According to HSE06@PBE, Te_I in Br2CdHgI2 [P-4m2] (1 of 8 replaced) has a computed HOMO-LUMO energy gap ΔEHL of 1.085 eV, a net μ_spin per cell of 1 μB and a largest single-site spin moment (m_max) of 0.342 μB.

According to r2SCAN+rVV10, V_Cd⁰ in CdO4SiZn [I212121] (supercell of 28 atoms) has a net μ_spin per cell of 2 μB and a largest single-site spin moment (m_max) of 0.221 μB.

According to DFT (PBEsol), In_Au (next to 6 Ga and 3 Mg) in AuGaMg [P-62m] (11.1% In doping) has a DOS within ~0.4 eV of EF of 0.298 states/eV per atom.

According to DFT (PBE), ordered GaP0.8Sb0.2 [Imm2] has an average volume per atom of 22.4 Å^3/atom.

At the DFT (PBEsol) level, the (0 1 0) surface plane of Ge2PdPt [Pmn21] (11.4 Å thick film) shows a surface energy of 1.54 J/m².

At the PBE+D3(BJ) level, a 2D sheet of AsIPdPt [R3m] (thickness 1 layer) (remark: doubtful) shows a workfunction of 4.75 eV.

According to DFT (PBE), a (100)-cut slab of AsIn3PSb (t_film ≈ 9 Å, surface ∥ parent {100}_tet, Bi replacing the outermost As) has a VBM depth below vacuum of 4.22 eV.

At the r2SCAN meta-GGA level, the (1 1 0) surface plane of ordered Sc0.5In0.5N [P4/mmm] (9.1 Å thick film) shows an electron affinity of 3.45 eV.

At the DFT (PBE) level, the (0 1 0) surface plane of AuCu [C2/m] (5.5 Å thick film) shows a surface energy of 1.05 J/m².

According to DFT (PBEsol), cubic strontium titanium oxide [Pm-3m] has a direction-averaged optical dielectric constant of 6.357, a directionally averaged long-wavelength refractive index of 2.521 and an extraordinary minus ordinary refractive index of 0.000. Experiment gives it an electronic permittivity of 6.1 (from refractive index squared) and a refractive index of 2.38 (cubic perovskite, single crystal, n0). Experiment gives SrTiO3 (phase not stated) a size of the birefringence of 0.001 (single crystal, 99% 18O-substituted, ferroelectric, approximate low-temperature maximum, zero field, rotating analyzer).

At the DFT (PBE) level, Si_Ga (site 1 of 2) in AlGa2InO6 [Cm] (1 of 6 replaced) (remark: doubtful: it includes the strain energy of another functional's geometry) shows a substitution energy of -1.03 eV.

According to PET-OMat-S+D3(BJ) (machine-learned potential), a 2D sheet of ordered WS0.5Se1.5 [P2/m] (thickness 1 layer) has an energy of cleavage of 0.54 J/m².

According to HSE06@PBE, B2MgO6Sr2 [C2/m] has a computed bandgap of 6.38 eV. As measured, B2MgO6Sr2 (C2/m) has an optical gap of 7.21 eV (single crystal, UV cut-off edge in transmission).

According to r2SCAN meta-GGA, C2VW [Pmm2] has a DOS within ~0.4 eV of EF of 0.619 states/eV per atom.

According to DFT (PBEsol), the (11-20) surface plane of WC-type chromium monocarbide (5.3 Å thick film) (remark: doubtful) has a workfunction of 4.35 eV.

At the DFT (PBE) level, HgKO2Rb [Cmcm] (remark: doubtful: it includes the strain energy of another functional's geometry) shows a ΔH_mix relative to K2HgO2 (I4/mmm) and Rb2HgO2 (I4/mmm) of 7.586 meV per atom.

At the r2SCAN meta-GGA level, Ga4As3P [P-43m] shows a formation energy per atom of -0.47 eV atom⁻¹.

At the r2SCAN meta-GGA level, V_Cl⁰ in ClCsIRb [P4mm] (32 atoms per supercell, pure elements as reference) shows an E_form of 4.47 eV.

At the PBE+D3(BJ) level, the (11-20) surface of HgCd2S2Se [P3m1] (6.3 Å film) shows a computed bandgap of 1.35 eV.

At the DFT (PBE) level, Pb_In (site 1 of 4) in In (indium metal) [I-43m] (1 of 29 replaced) shows a DOS within ~0.4 eV of EF of 0.456 states/eV per atom.

At the DFT (PBEsol) level, the (0001) surface plane of IrMn3 [P63/mmc] (8.0 Å thick film) (remark: doubtful) shows a ⟨dNN⟩ of 2.363 Å, a distance between the top and bottom atomic planes of the slab of 6.002 Å and a min. internuclear distance of 2.322 Å.

According to r2SCAN meta-GGA, Al2InSb3 [Cm] has a cell parameter a of 7.719 Å, a unit-cell edge length b of 13.36 Å and a lattice parameter c of 4.457 Å.

According to MACE-MPA-0 (machine-learned potential), the (0 0 1) surface plane of chlorargyrite (silver(I) chloride) (11.2 Å thick film) has a surface energy of 0.14 J/m².

According to MACE-MPA-0 (machine-learned potential), B8Fe4NiPd3 [Cm] has an isotropic shear modulus μ (Hill approximation) of 64.32 GPa, a VRH Young's modulus of 173.6 GPa, a highest zone-center phonon frequency of the computed cell of 641.0 cm^-1 and a ΔH_mix relative to FeNiB2 (Pmn21) and FePdB2 (Pmn21) of 16.27 meV per atom.